First-principles data

Task: estimate the r2SCANh result for cesium hexaiodotellurate(IV) [Fm-3m, no. 225] (on the r2SCAN+rVV10 structure).
Answer: computed smallest direct band-gap energy Eg,dir 2.21 eV

Q: What does rVV10 give for chalcopyrite manganese germanium phosphide?
A: The formation energy is -0.08 eV/atom.

Q: What does revPBE give for calcium diiodide [P-3m1, no. 164] (remark: it relaxed far from the starting structure)?
A: The mean atomic volume is 58.3 Å³/atom.

Task: estimate the BLYP result for Na2MoO4 [Fd-3m].
Answer: low-frequency dielectric constant 7.0
When it is measured, the static permittivity is 4.1 (ceramic, microwave, 13.394 GHz).

Q: What does r2SCAN+rVV10 give for BaGa2Ge2O8 [P2_1/c, no. 14]?
A: The crystal cohesive energy is 5.26 eV/atom.

Task: estimate the vdW-DF3-opt2 result for β-ruthenium tetraphosphide.
Answer: cell parameter a 4.734 Å, b 7.172 Å, lattice parameter c 7.557 Å, interaxial angle alpha 111.10 deg, lattice angle β 90.38 deg and interaxial angle gamma 100.49 deg
In experiments on RuP4 (P-1), a = 4.713 Å (diffraction, on the paper's own axes).

Task: estimate the RPBE result for CsO6ScSe2 [Pnma, no. 62] (remark: it relaxed far from the starting structure).
Answer: mean atomic volume 19.9 Å³/atom
Measurements on it find a volume of 17.12 Å³/atom (298 K, diffraction).

Q: What does HSE06+D3 give for CoSc2 [I4/mcm, no. 140]?
A: The spin moment at the Sc site is 0.00 μ_B and the spin moment at the Co site is 1.48 μ_B.

Q: What does OFR2 give for chalcopyrite zinc tin diarsenide [I-42d, no. 122]?
A: The G (polycrystalline average) is 34.6 GPa, the aggregate Young's modulus is 87.5 GPa, the Poisson's ratio (polycrystalline average) is 0.266, the elastic tensor component C11 is 93.0 GPa, the elastic tensor component C12 is 48.6 GPa and the elastic tensor component C13 is 46.3 GPa.
Measurements on it find a Young's modulus of 98 GPa.

Q: What does HSE06 give for AuCu3-type Pd3Y?
A: The cell parameter a is 4.096 Å.
Measurements on it find a = 4.076 Å (ordered Cu3Au type).

Q: What does r2SCAN-L give for CoS2 [Pa-3]?
A: The magnetization M is 0.33 μB/atom.
Measurements on it find a saturation moment per atom of 0.293 μB (pyrite).

Task: estimate the r2SCAN result for BRe3 [Cmcm, no. 63].
Answer: crystal cohesive energy 7.31 eV/atom